DFT results

## Nb2Co2AlSb (space group I-42d)
r2SCAN meta-GGA results
ρ: 7.60 g cm⁻³
cohesive energy: 5.11 eV/atom

## triclinic BiHf4Zr3O16 (space group P1)
HSE06 hybrid DFT results
calculated bandgap energy: 1.73 eV

## tetragonal K2NiO2 (space group I4/mmm)
r2SCAN+U results
volume: 19.7 Å³ per atom
experiment: volume = 20.06 Å³/atom (diffraction)

## Ba2Pr2Bi3 (space group R-3m)
r2SCAN+rVV10 results
layer exfoliation energy: 34.1 meV/Å²
non-dispersion part of the exfoliation energy: 27.1 meV/Å²

## cubic Hf2ReRh (space group Fm-3m)
r2SCAN meta-GGA results
compression modulus: 209 GPa

## orthorhombic CuTaSe2 (space group Pnnm)
HSE06 hybrid DFT results
calculated smallest direct band-gap energy Eg,dir: 0.86 eV
calculated electronic band gap Eg with SOC included: 0.23 eV

## BaYb4Te5 (space group R-3m)
r2SCAN+rVV10 results
formation energy: -1.87 eV/atom

## Fe9Al2B9 (space group Cmcm)
r2SCAN meta-GGA results
E_surf for the lowest-energy termination of the most easily formed face: 2.05 J/m^2
WF of the most easily formed facet in its most stable termination: 4.02 eV

## monoclinic Y6N5 (space group C2/m)
r2SCAN meta-GGA results
elongation of the equilibrium crystal shape: 1.01
flatness of the Wulff construction: 1
area fraction of the dominant facet family in the Wulff shape: 66 %
average surface energy of the equilibrium crystal shape: 1.10 J/m^2
formation energy of a 5 nm nanoparticle: -1.606 eV/atom
ECS sphericity: 0.81

## triclinic Pb7GdTh8SeCl47 (space group P1)
r2SCAN+rVV10 results
remark: the magnetic order is undecided
magnetic moment per atom: 0.11 μB per atom

## Zn7AlGe7SbAs16 (space group P-4), no spin
HSE06 hybrid DFT results
calculated bandgap energy: 0.00 eV

## CuGeO3 (space group C2/m)
r2SCAN+U results
compression modulus: 65 GPa
experiment: CuGeO3 (Pmma): bulk modulus = 40 GPa

## rhombohedral Ni2O3(01-12) slab (space group R-3c)
RPBE results
adsorption energy of atomic hydrogen at the GGA-RPBE level: -1.08 eV
adsorption energy of OOH calculated with the RPBE functional: 3.93 eV
DFT-RPBE adsorption energy of atomic hydrogen minus that of OOH: -5.02 eV

## monoclinic K3GdSc2O6(001) slab (space group C2/m)
r2SCAN meta-GGA results
surface formation energy: 0.77 J/m^2

## zinc-blende ScP
HSE06 hybrid DFT results
calculated smallest direct band-gap energy Eg,dir: 2.42 eV
experiment: ScP (Fm-3m): band gap = 1.1 eV (p to d gap)

## trigonal Cs2Sc6S9 (space group P-31m)
r2SCAN+rVV10 results
magnetic moment per atom: 0.00 μB per atom

## trigonal Ni5Pt3 (space group P3m1)
r2SCAN meta-GGA results
volume: 12.7 Å³ per atom

## Ti25Pd27Sn26 (space group R3), neutral Sn vacancy
r2SCAN meta-GGA results
change in net magnetic moment per vacancy: 0.00 μB

## rhombohedral Pt2SbP7F24(0001) slab (space group R3m)
r2SCAN+rVV10 results
surface formation energy: 0.15 J/m^2

## cubic ScHf3C4 (space group Pm-3m)
r2SCAN meta-GGA results
volume: 12.5 Å³ per atom

## NaPtGa2 (space group Pnma), (201) surface
r2SCAN+rVV10 results
workfunction: 2.65 eV

## SiTeS (space group Cc), (10-1) surface
r2SCAN+rVV10 results
surface formation energy: 0.53 J/m^2

## orthorhombic Hf4Nb4TlSi8Sb4Te4 (space group Cmmm)
r2SCAN+rVV10 results
formation energy: -0.61 eV/atom

## orthorhombic TlIn2O3(OH)3(010) slab (space group Pmn21)
HSE06, as a correction to r2SCAN+rVV10 results
HSE06 E_vac − E_VBM at the most stable surface: 7.98 eV
HSE06 electron affinity: 5.30 eV